Computed values

[SCAN] cubic MnVNb2 in Fm-3m, #225: V/N = 15 Å³ per atom
[mBJ] monoclinic ZnCsAs in C2/m, #12: effective mass of electrons = 0.31 m_0
[MACE-MPA-0 (machine-learned potential)] tetragonal germanium(IV) sulfide in I-42d, #122, +2.4% uniaxial deformation along [110], cell otherwise fixed: wavenumber of the lowest-lying optical phonon at the Brillouin zone centre (negative if imaginary) = 83.54 cm⁻¹
[sX-LDA] rhombohedral GeSbSe3 in R-3, #148, +1% uniaxial deformation along [1-100], cell otherwise fixed: theoretical minimum direct band gap = 0.360 eV
[r²SCAN] hexagonal Si3C in P6_3mc, #186: V/N = 15 Å³ per atom
[AM05] rhombohedral ZnFeLa2O6 in R-3, #148, under 20 GPa: DOS within ~0.2 eV of E_F = 0.530 states/eV per atom, spin polarisation of the electronic states near the Fermi level = -100 %, highest spin moment of any atom = 1.652 μB
[HSE] orthorhombic Cd7S3Te4 in Imm2, #44: theoretical minimum direct band gap = 1.029 eV
[HSE] cubic Cr4NbTa in F-43m, #216: wavenumber of the lowest-lying optical phonon at the Brillouin zone centre (negative if imaginary) = 167.7 cm⁻¹
[HSE] marcasite iridium dinitride (remark: without LO-TO splitting): ω_max(Γ) = 1014 cm⁻¹
[HSE] rhombohedral Al2CuNi in R3m, #160: formation energy per atom = -0.1 eV atom⁻¹
[PET-OMat-S (machine-learned potential)] trigonal LaLi2NaSb2 in P-3m1, #164: wavenumber of the lowest-lying optical phonon at the Brillouin zone centre (negative if imaginary) = 86.14 cm⁻¹, Tr(κ_L)/3 at 300 K = 2.761 W/(m K), lattice contribution to the thermal conductivity normal to the c axis at 300 K = 3.149 W/(m K), c-axis lattice thermal conductivity at 300 K = 1.986 W/(m K), average κ_L at 300 K (isotopically pure) = 2.784 W/(m K)
[r2SCAN+D4] Cu2GaBTe4 in I-4, +0.5% uniaxial strain along [100]: E(ε) − E(0) = 0.117 meV/atom, applied uniaxial stress (σ > 0 for tension) = 0.318 GPa
[r²SCAN] monoclinic In2SrI4 in C2/m, #12, under 1 GPa: wavenumber of the lowest-lying optical phonon at the Brillouin zone centre (negative if imaginary) = 27.09 cm⁻¹, ⟨ε_∞⟩ = 5.130, long-wavelength refractive index n_∞ averaged over polarisation directions = 2.265
[LDA] triclinic CdMg5S2Se4 in P1, #1: theoretical minimum direct band gap = 2.099 eV
[BLYP] monoclinic In2TlCsCl4 in P2/m, #10 (remark: doubtful): orientationally averaged effective hole mass (harmonic average) = 1.644 m_0
[r2SCAN-L] cubic Hf3TaC4 in Pm-3m, #221: V/N = 12 Å³ per atom
[HSE] cubic ZnMnIn2F6 in Fm-3m, #225, -1% (110) biaxial strain: crystal density = 5.212 g/cc, mean distance to the closest neighbouring atom = 2.241 angstrom, shortest In–neighbor distance in the first coordination shell = 2.936 angstrom, longest In–neighbour distance in the first coordination sphere = 3.009 angstrom, perpendicular strain ε_⊥ along the (110) normal = 1.075 %
[GGA-PBEsol] rhombohedral ZnMg4Te5 in R3m, #160: elastic constant C13 = 26.17 GPa, elastic constant C33 = 65.08 GPa, elastic constant C44 = 10.72 GPa, ν (Hill average) = 0.347, longitudinal sound speed in the polycrystalline material = 3.670 km s⁻¹, S-wave velocity of the polycrystalline material = 1.775 km s⁻¹
[GGA-PBEsol] tetragonal AgY2Li in P4/mmm, #123: compression modulus = 47 GPa
[r²SCAN] rhombohedral Ga4InAsP4 in R3m, #160: theoretical band gap = 1.3 eV
[GGA-PBEsol] tetragonal K4OBrI in I4mm, #107: formation energy per atom = -1.5 eV atom⁻¹
[HSE] rhombohedral FeYB2O6 in R-3, #148 (remark: not the ground state): V/N = 10 Å³ per atom
[LDA] AlInAsBi in Pmm2: wavenumber of the lowest-lying optical phonon at the Brillouin zone centre (negative if imaginary) = 38.82 cm⁻¹
[PET-OMat-S (machine-learned potential)] full-Heusler GaMnCo2: formation energy per atom = -0.3 eV atom⁻¹; vs experiment: formation enthalpy -120 kJ/mol (powder, 298 K, high-temperature direct synthesis calorimetry)